DFT results

formula  space group  functional  result  observed
Li2Be11H24  Cc, #9  DFT (r2SCAN)  volume 8.2 Å3/atom  -
PdSi2S5  Cm  optB86b-vdW  magnetization M 0.00 Bohr magnetons per atom  -
Yb2MgI6  P-31m  hybrid DFT (HSE06)  theoretical direct gap Eg^dir 2.95 eV  -
KGdO2  R-3m, #166  DFT (r2SCAN)  modulus of rigidity 50 GPa; E 126 GPa  -
CuInSnSe4  I-4, #82  r2SCAN+rVV10  theoretical band gap 0.65 eV  CuInSnSe4 (tetragonal): band gap 0.71 eV
PdCrF6  R-3, #148  r2SCAN+U  formation energy -2.23 eV/atom  -
rock-salt MgS  Fm-3m  DFT (r2SCAN)  volume 17.6 Å3/atom  volume 17.61 Å³/atom (diffraction)
rhombohedral CsGeCl3  R3m  HSEsol  theoretical band gap 2.57 eV  -
Li2BaGeSe4  I-42m, #121  DFT (PBE)  theoretical direct gap Eg^dir 1.32 eV  band gap 2.4 eV (powder)
Cs3KZnSe3  P31c  r2SCAN+rVV10  mass per unit volume 4.11 g cm⁻³; formation energy ΔEcp relative to the most competing phases 50 meV/atom; cohesive energy per atom 2.87 eV/atom  -
SiH3I  P21/c, #14  r2SCAN+D4  mass per unit volume 2.67 g cm⁻³  -
Ba2YMoO6  Immm, #71  r2SCAN+U  volume 14.9 Å3/atom  -
Sc2V2O7  Fd-3m, #227  r2SCAN+U  theoretical direct gap Eg^dir 1.09 eV  -
KLiN2  P42/mmc, #131  DFT (PBE)  volume 16.8 Å3/atom  -
Mn2OF5  P1, #1  r2SCAN+U  mass per unit volume 4.00 g cm⁻³; formation energy ΔEcp relative to the most competing phases 68 meV/atom  -
Sr2Sb2O2Se3  C2/c, #15  hybrid DFT (HSE06)  theoretical band gap 2.10 eV  Sr2Sb2O2Se3 (P21/c): optical gap 1.72 eV (at an unstated temperature, by diffuse reflectance, on a powder)
BiTaO4  Cmc21  DFT (r2SCAN)  theoretical band gap 3.24 eV  BiTaO4 (phase not stated): band gap 2.7 eV
potassium ferrite  Pna21, #33  r2SCAN+U+rVV10  formation energy -1.79 eV/atom  KFeO2 (Pbca): formation enthalpy -691 kJ/mol (298 K, thermochemical tables)
cesium tellurite  P31m, #157  DD-RSH-CAM with spin-orbit coupling  theoretical DD-RSH-CAM direct–fundamental gap difference Eg,dir − Eg 0.53 eV  -
Cs2ScInF6  Fm-3m  DFT (r2SCAN)  ε_elec from r2SCAN 2.70  -
ilmenite-type nickel titanate  -  r2SCAN+U  mass per unit volume 5.07 g cm⁻³; formation energy ΔEcp relative to the most competing phases -8 meV/atom  density 5.097 g/cm³
distrontium cuprate  Immm, #71  DFT (r2SCAN)  theoretical direct gap Eg^dir 1.23 eV  optical gap 1.5 eV (roughly, the absorption edge, at an unstated temperature)
RhPSe  Pca21, #29  GW (G0W0 from r2SCAN)  theoretical band gap 1.78 eV  -
AuP2  C2/c, #15  DFT (r2SCAN)  formation energy -0.08 eV/atom  -